According to hybrid DFT (HSE06), orthorhombic CuScCl4 [Cmmm] (at 6 gigapascals) has a computed Eg of 1.63 eV. At the DFT (LDA) level, orthorhombic GaAlPSb [Pmm2] shows a computed Eg of 0.28 eV. At the mBJ level, monoclinic TiGe2O6 [C2] ((001) plane strained biaxially by +2.25%) shows a computed Eg of 5.40 eV. According to HSE03, monoclinic Ag2BiO3 [Pc] (+2.25% shear deformation between [100] and [010]) has a computed Eg of 1.44 eV. In the lab, Ag2BiO3 (Pnn2) shows an optical gap of 1.25 eV (roughly, at an unstated temperature, by spectroscopic ellipsometry, on a polycrystal). According to DFT (r2SCAN), an isolated sheet of HfPtS2Te2 (+3% in-plane uniaxial strain perpendicular to the shortest lattice vector) (remark: doubtful: the gap is so narrow that the bands may be crossed or inverted) has a computed Eg of 0.11 eV. According to GW (G0W0@PBE), HfTiS2Se2 [C2] (on the lattice of HfSnS2Se2) has a computed Eg of 2.73 eV. According to DFT (r2SCAN), hexagonal WMo6C7 [P-6m2] has a computed Eg of 0.00 eV. At the HSE03 level, trigonal Mg2ZnO3 [P-3m1] (under biaxial strain of +3% in the (0001) plane, other dimensions fixed) shows a computed Eg of 4.23 eV. According to B3PW91, PbSnS2 [R-3m] has a computed Eg of 0.73 eV. Measurements on PbSnS2 (Pnma) find an optical gap of 1.05 eV. At the r2SCAN+rVV10 level, tetragonal SnGeO2 [P4mm] shows a computed Eg of 0.70 eV. According to GLLB-SC, rhombohedral TiSiC2 [R3m] (+1.6% [11-20] uniaxial strain) has a computed Eg of 2.29 eV. According to DFT (PBEsol), orthorhombic In2AlP2Sb [Imm2] has a computed Eg of 0.29 eV. According to PBE0, In2CS [P3m1] (+2% biaxial strain in the (0001) plane) has a computed Eg of 1.06 eV. At the r2SCAN+rVV10 level, W3MoSe8 [Imm2] (+1% biaxial strain in the (001) plane) shows a computed Eg of 0.97 eV. At the WC level, a sheet of TiSnS4 (on the lattice of ZrSnS4) shows a computed Eg of 0.21 eV. At the GFN1-xTB (tight binding) level, orthorhombic NbWMo2S8 [Pmm2] ((010) plane strained biaxially by -1%) (remark: doubtful: it relaxed to a cell whose proportions differ from the given one's by over 8%) shows a computed Eg of 0.00 eV. At the DFT (PBEsol) level, cubic LiAgGa2 [Fm-3m] (same cell size and shape as LiPdGa2) shows a computed Eg of 0.00 eV. According to GW (G0W0@PBE), monoclinic SnGe3O8 [C2/m] (+1% [001] uniaxial strain) has a computed Eg of 3.49 eV. At the DFT (LDA) level, rhombohedral CdCoTe2 [R3m] (remark: not the ground state) shows a computed Eg of 0.00 eV. At the HSE06@PBE level, monoclinic Mg3Cd4HgSe8 [Pm] shows a computed Eg of 1.78 eV. At the HSEsol level, orthorhombic cadmium manganite [Fddd] shows a computed Eg of 2.85 eV. According to DFT (PBE), delafossite copper indium oxide [R-3m] ((10-10) plane strained biaxially by +1.6%) (remark: doubtful: the gap is so narrow that the bands may be crossed or inverted) has a computed Eg of 0.10 eV. According to HSEsol, cubic TiPtGe [F-43m] (same cell size and shape as HfPtGe) has a computed Eg of 1.46 eV. At the DFT (PBE) level, trigonal CdZnTe2 [P3m1] shows a computed Eg of 0.66 eV.